{"compound": "monoclinic In3AlB2N6", "space_group": "Cm", "method": "HSE", "theoretical band gap Eg [eV]": 1.73}
{"compound": "monoclinic YNbO4", "space_group": "P2/c", "system": "initial space group P2/c", "method": "WC", "theoretical min. direct gap [eV]": 3.734, "experimental value": "YNbO4 (C2/c): optical gap 4.3 eV (luminescence excitation spectrum)"}
{"compound": "orthorhombic PbGe9", "space_group": "Imm2", "method": "GFN1-xTB (tight binding)", "remark": "without LO-TO splitting", "ω_max(Γ) [cm^-1]": 224}
{"compound": "cubic K2AgCoF6", "space_group": "Fm-3m", "method": "PET-OMat-S (machine-learned potential)", "remark": "without LO-TO splitting", "ω_max(Γ) [cm^-1]": 513}
{"compound": "tetragonal Li5AgO2S", "space_group": "P4/mmm", "system": "uniaxial ε_[100] = +1.5%, ε⊥ = 0", "method": "PBE0@PBE", "theoretical min. direct gap [eV]": 4.282}
{"compound": "rhombohedral CdZn7Te8", "space_group": "R3m", "method": "PET-OMAD-S (machine-learned potential)", "ΔEf [eV per atom]": -0.39}
{"compound": "rocksalt RbBr", "space_group": "Fm-3m", "method": "GGA-PBEsol", "volume per atom [Å3/atom]": 40.1, "experimental value": "volume 40.65 Å³/atom (diffraction)"}
{"compound": "orthorhombic MgZn2S3", "space_group": "Imm2", "method": "GGA-PBEsol", "volume per atom [Å3/atom]": 20.3}
{"compound": "monoclinic Ge2Bi2Te5", "space_group": "Cm", "system": "-2.4% (001) biaxial strain", "method": "HSE06@PBE", "remark": "doubtful: the k-points may have missed a band edge, or a crossing of bands", "theoretical band gap Eg [eV]": 0.50}
{"compound": "orthorhombic HfSiO4", "space_group": "Cmmm", "method": "GGA-PBEsol", "ΔEf [eV per atom]": -2.95, "experimental value": "HfSiO4 (I41/amd): formation enthalpy -2050 kJ/mol (powder, 298 K, drop solution calorimetry)"}
{"compound": "hexagonal InP", "space_group": "P6_3mc", "system": "cell parameters taken from InAs", "method": "GGA-PBEsol", "lowest zone-center optical phonon frequency (negative if imaginary) [cm^-1]": 55.63}
{"compound": "GaS", "system": "sheet, +0.75% uniaxial strain in its plane, at right angles to a shortest lattice vector", "method": "PET-OMAD-S+D3(BJ) (machine-learned potential)", "E(ε) − E(0) [meV per atom]": 0.349, "in-plane uniaxial stress (+ tensile, − compressive) [N/m]": 0.581}
{"compound": "rhombohedral NiAg", "space_group": "R-3m", "system": "uniaxial ε_[0001] = +1.5%, ε⊥ = 0", "method": "GGA-PBEsol", "mean Fermi speed [10⁵ m/s]": 3.049, "E(ε) − E(0) [meV per atom]": 2.361, "uniaxial stress σ (positive in tension) [GPa]": 3.821}
{"compound": "rhombohedral Ge4S7Se", "space_group": "R3m", "method": "SevenNet-l3i5 (machine-learned potential)", "bulk modulus B0 [GPa]": 45}
{"compound": "rhombohedral InGaSeTe", "space_group": "R3m", "system": "+2.4% (0001) biaxial strain", "method": "PBE+D3(BJ)", "lattice strain perpendicular to the (0001) planes [%]": -1.757}
{"compound": "tetragonal KScF4", "space_group": "I-4m2", "method": "B3LYP", "theoretical band gap Eg [eV]": 8.28}